According to DFT-HSE06, a neutral In antisite on the Ti site in InIr2Ti2 in No. 127 (30-atom cell, from the pure elements) (remark: doubtful: it includes the strain energy of another functional's geometry) has an E_f of 1.85 eV.
At the mBEEF level, a neutral vacancy on the Mg sublattice (next to 2 Al, 8 Mg and 2 Zn) in AlZnMg6 in No. 12 (32-atom cell, from the pure elements) (remark: doubtful: it includes the strain energy of another functional's geometry) shows an E_f of 0.80 eV.
At the DFT-HSE06 level, Zr2N2S in No. 164 shows a calculated bandgap of 1.43 eV. In the lab, Zr2N2S (P63/mmc) shows an optical gap of 2.9 eV (film, nanostructure, 99 nm, ellipsometry).
At the DFT-PBEsol level, Ga substituting for Co (next to 6 Co and 6 Cu) in Co2Pt3Cu3 in R3m (12.5% Ga) shows an a-axis length of 2.653 Å, a cell length c of 50.94 Å, an average nearest-neighbor distance at the 12-coordinate dopant site of 2.593 Å and an atomic volume change ΔΩ/Ω0 of 0.616 %.
At the PET-MAD-S 1.6 (machine-learned potential) level, a neutral vacancy on the Ga sublattice (5-fold site) in Ga3Zn4CuLa2 in No. 115 (30-atom cell, from the pure elements) shows an E_f of 1.42 eV.
At the r2SCAN+rVV10 level, the IrV9(0 1 0) surface in No. 12 (6.3 Å film) shows a surface energy γ of 3.19 J/m².
According to DFT (LDA), a neutral vacancy on the Pd sublattice in InCuPdRh in No. 216 (32-atom cell, from the pure elements) has an E_f of 1.36 eV.
At the DFT-r2SCAN level, Mo8CP3 in P422 shows a ΔEf of -0.15 eV per atom.